Simulation summary

At the HSE06+D3 level, C18H8N4O2 (space group C2/m) (pressurized to 4 GPa) shows a length of lattice vector a of 9.942 Å, a length of lattice vector b of 15.57 Å, a cell parameter along the c axis of 3.496 Å, a calculated density of 1.917 g/cm3, an average nearest-neighbour interatomic distance of 1.196 Å and a shortest O–X distance (X in the first shell) of 1.228 Å. In experiments on C18H8N4O2 (C2/m), a = 10.591, b = 16.035, c = 3.802 Å (296 K, X-ray diffraction, on the paper's own axes).
At the r2SCAN meta-GGA level, Pt5TiP (space group P4/mmm) (+3% isotropic strain within the (001) plane) shows a length of lattice vector a of 4.054 Å, a cell parameter along the c axis of 6.662 Å, a calculated density of 15.99 g/cm3, an average nearest-neighbour interatomic distance of 2.566 Å, a shortest Ti–X distance (X in the first shell) of 2.778 Å and a first-shell Ti bond distance (max.) of 2.867 Å.
According to HSE06 hybrid DFT, SnTi2PbO6 (space group Amm2) (uniaxial [100] strain of -1.5%) has a length of lattice vector a of 3.741 Å, a length of lattice vector b of 7.607 Å, a cell parameter along the c axis of 9.557 Å, a calculated density of 6.320 g/cm3, an average nearest-neighbour interatomic distance of 1.956 Å and a shortest Pb–X distance (X in the first shell) of 2.539 Å.
At the r2SCAN meta-GGA level, ordered Sn0.375Ge0.25Si0.375 (space group P3m1) (pressurized to 1 GPa) shows a length of lattice vector a of 4.122 Å, a cell parameter along the c axis of 13.88 Å, a calculated density of 4.762 g/cm3, an average nearest-neighbour interatomic distance of 2.498 Å, a shortest Sn–X distance (X in the first shell) of 2.552 Å and a first-shell Sn bond distance (max.) of 2.715 Å.